With DFT-PBEsol, we obtain for Hg2SSe (R-3m) a min. optical phonon freq. at Γ (imag. as negative) of -71.49 1/cm.
With DFT (LDA), we obtain for MoReP2Cl2 (P-6m2) (at a pressure of 4 GPa) a calculated electronic band gap of 0.00 eV.
With DFT-PBE, we obtain for TiCoNiAl (P4mm) a lattice parameter a of 2.983 Å, a cell length c of 5.738 Å, a density of 6.259 g/cm^3 and an average nearest-neighbor distance of 2.529 Å.
Calculations on FeAl (Pm-3m) with DFT-PBEsol yield an elastic stiffness constant C12 of 148.2 GPa, an elastic stiffness constant C44 of 152.8 GPa, a largest single-site spin moment (m_max) of 0.723 Bohr magnetons, a polycrystalline Poisson's ratio ν (Hill average) of 0.262, a longitudinal sound velocity vl (polycrystalline) of 7.525 km/s and a polycrystalline transverse sound velocity of 4.271 km/s. Experiment gives it an ordered moment of 0 μB (for Fe).
With DFT-r2SCAN, we obtain for MgCdZnSe3 (P3m1) an E_form of -1.00 eV per atom.
Calculations on In5PAs4 (R3m) with PBE+D3(BJ) yield a K0 of 58 GPa.
With DFT-r2SCAN, we obtain for Sc2InAlO6 (R3) (at a pressure of 4 GPa) a static εr of 14.4.
Calculations on Ag2PbBiI (P3m1) with DFT (LDA) yield an E_form of -0.02 eV per atom.